Calculated properties

hybrid DFT (HSE06) run on rutile-type magnesium hydride finished: volume = 10.1 Å3/atom [expt.: volume = 10.27 Å³/atom (diffraction)]
DFT (r2SCAN) run on MnNiAs (space group P4/nmm) finished: volume = 13.9 Å3/atom
DFT (r2SCAN) run on Bi3MgZn2O8 (space group P-1) finished: volume = 14.6 Å3/atom
rev-vdW-DF2 run on Ta10Sb5As2Te (space group Pm) finished: volume = 20.2 Å3/atom